First-principles data

DFT (PBEsol) gives silicon dioxide (SiO2) (space group C2/c) a cell volume per atom of 13.0 Å^3/atom. In experiments on it, the volume is 17.22 Å³/atom (diffraction).
DFT (PBE) predicts that Hf2Zr2C3N (space group R-3m) (+2.4% biaxial strain in the (0001) plane) has a cell volume per atom of 13.1 Å^3/atom.
DFT (PBEsol) predicts that LaCuAl3 (space group I4mm) has a cell volume per atom of 19.3 Å^3/atom.
SevenNet-l3i5 (machine-learned potential) gives Li2BiNbS6 (space group R3) a cell volume per atom of 20.9 Å^3/atom.
EAM (force field) gives WMo2 (space group Fmmm) ([010] axis strained uniaxially by -2%) a cell volume per atom of 15.6 Å^3/atom.
DFT (PBE) predicts that empressite (AgTe) (biaxially strained by -2.4% in the (001) plane) has a cell volume per atom of 26.9 Å^3/atom. When unstrained AgTe (Pnma) is measured, the volume is 25.74 Å³/atom (diffraction).
rigid-ion Morse (force field) gives MnZn2O3 (space group Cm) a cell volume per atom of 12.4 Å^3/atom.
GFN1-xTB (tight binding) predicts that Ge3Si (space group P-3m1) (+1.6% uniaxial strain along [0001]) has a cell volume per atom of 23.9 Å^3/atom.
DFT (PBE) predicts that SnSiGe2 (space group R-3m) (biaxially strained by +0.75% in the (0001) plane) has a cell volume per atom of 26.1 Å^3/atom.
MACE-MPA-0 (machine-learned potential) predicts that In6NP3Sb2 (space group P3m1) has a cell volume per atom of 27.5 Å^3/atom.
DFT (PBEsol) predicts that Sc4Al3N7 (space group Immm) (+2.4% biaxial strain in the (001) plane) has a cell volume per atom of 10.4 Å^3/atom.
r2SCAN meta-GGA predicts that B1 lead(II) selenide has a cell volume per atom of 29.5 Å^3/atom. In experiments on PbSe (Fm-3m), the volume is 28.45 Å³/atom (120 K, diffraction).
MS2 predicts that purple plague (AuAl2) (space group Fm-3m) (at 12 GPa) has a cell volume per atom of 16.7 Å^3/atom. Measurements on AuAl2 (Fm-3m) at ambient pressure find a volume of 18.00 Å³/atom (diffraction).
DFT (PBE) predicts that hafnium titanate (HfTiO4) (space group Pmmn) has a cell volume per atom of 10.7 Å^3/atom.
PET-OMat-S (machine-learned potential) gives Fe4SbAs (space group P4mm) (biaxially strained by -2.4% in the (110) plane) a cell volume per atom of 14.4 Å^3/atom.
CHGNet 0.3.0 (machine-learned potential) predicts that InGa2ScN4 (space group P3m1) (-1% uniaxial strain along [0001]) has a cell volume per atom of 13.4 Å^3/atom.
EAM (force field) predicts that copper (Cu) has a cell volume per atom of 11.8 Å^3/atom. Measurements on it find a volume of 11.58 Å³/atom (diffraction).
MACE-MPA-0 (machine-learned potential) gives Zr2TiN3 (space group P-3m1) (biaxially strained by -1.5% in the (0001) plane) a cell volume per atom of 11.2 Å^3/atom.
r2SCAN+rVV10 predicts that ruthenium(VIII) oxide (RuO4) (space group C2/c) (at 2 GPa) has a cell volume per atom of 13.1 Å^3/atom.
PET-OMat-S (machine-learned potential) gives Ti2InCN2 (space group Cm) ([100] axis strained uniaxially by +1%) a cell volume per atom of 11.1 Å^3/atom.
DFT (PBE) gives ReMoN2O2 (space group Pc) (at 6 GPa) a cell volume per atom of 9.9 Å^3/atom.
DFT (PBEsol) gives In2GaBTe6 (space group P-6m2) a cell volume per atom of 29.2 Å^3/atom.
SevenNet-0 (machine-learned potential) predicts that LaYNi2O6 (space group P4/mmm) has a cell volume per atom of 11.1 Å^3/atom.
DFT (PBEsol) predicts that GeSiN2O (space group Cm) has a cell volume per atom of 12.9 Å^3/atom.
DFT (PBE) predicts that CdZnSnO4 (space group Pmc2_1) (at 4 GPa) has a cell volume per atom of 12.1 Å^3/atom.
r2SCAN+D3(BJ) predicts that Hf2TiS6 (space group C2/m) (biaxially strained by -1% in the (001) plane) has a cell volume per atom of 20.8 Å^3/atom.
PET-OMat-S (machine-learned potential) predicts that ZrTi3Si4 (space group Pmm2) has a cell volume per atom of 15.7 Å^3/atom.
DFT-LDA predicts that GaAlN2 (space group P3m1) (at 20 GPa) has a cell volume per atom of 9.9 Å^3/atom.
DFT (PBEsol) gives ScAlN2 (space group R-3m) a cell volume per atom of 9.7 Å^3/atom.
DFT (PBEsol) gives Zr3Ti4N7 (space group C2/m) ([001] axis strained uniaxially by -1.6%) a cell volume per atom of 10.3 Å^3/atom.
DFT-LDA gives CdSbSnI (space group Pmmn) (at 2 GPa) a cell volume per atom of 27.7 Å^3/atom.
DFT (PBEsol) gives rhombohedral Th2Co17 ([11-20] axis strained uniaxially by -1.5%) a cell volume per atom of 12.3 Å^3/atom.